Simulation summary

Formula & Symmetry & System & Theory & Remark & Result & experiment \\
\hline
Sn$_{3}$Ge$_{5}$S$_{4}$Se$_{4}$ & - & atomically thin sheet, +3% in-plane biaxial strain & LDA & doubtful & valence band maximum below the vacuum level 5.11 eV & - \\
LaAgOS & P3m1 & - & PBEsol & without LO-TO splitting & highest phonon wavenumber at q = 0 (without LO–TO splitting) 278 cm⁻¹ & - \\
BaSrTi$_{2}$O$_{6}$ (BST50) & Pm & +1.6% (100) biaxial strain & PBEsol & - & average electron effective mass 0.59 mₑ & - \\
SiC & P-6m2 & - & r2SCAN & - & electronic DOS in a window of about ±0.2 eV centered on the Fermi energy 0.258 states/eV per atom; Fermi velocity averaged over the Fermi surface 11.46 10⁵ m/s; ΔE relative to P3m1 1470 meV per atom & - \\
4H-zinc sulfide & P6$_{3}$mc & relaxed from P63mc polymorph 1 & PBEsol & - & V/N 19.2 Å^3/atom & volume 19.81 Å³/atom (4-layer polytype, diffraction) \\
Zr$_{2}$Si$_{3}$C$_{3}$Sn$_{2}$ & P3m1 & - & LDA & doubtful: it includes the strain energy of another functional's geometry & formation enthalpy 0.28 eV/atom & - \\
Cd2Mg2S3Te & Pmmm & at 8 GPa & PBEsol & - & V/N 19.0 Å^3/atom & - \\
GeCr$_{2}$SiTe$_{6}$ & R3 & shear strain of +2.25% between the [1$\bar{1}$00] and [11$\bar{2}$0] directions & PBEsol0 & - & maximum local spin moment 3.367 μ_B & - \\
Cd3MgS3Se & P3m1 & - & PET-OMat-S (machine-learned potential) & - & compression modulus 51 GPa & - \\
YFe2B & P6222 & - & PBE & - & net magnetic moment μ 0.82 μ_B/atom & - \\
half-Heusler MgCuSb & - & +1.5% (001) biaxial strain & PBEsol & - & calculated band gap E$_{g}$ 0.00 eV & - \\
HgZnTe$_{2}$ & P$\bar{4}$m2 & -2.25% strain along [110], no Poisson relaxation & Stillinger-Weber (force field) & - & E(ε) − E(0) 3.245 meV per atom; σ (uniaxial, tension positive) -1.500 GPa & - \\